We ran PET-MAD-S 1.6 (machine-learned potential) on α-quartz SiO₂ (+1.2% biaxial strain in the (10-10) plane) and found that its volume is 13 Å³ per atom. In experiments on unstrained SiO2 (P3221), the volume is 13.03 Å³/atom (diffraction).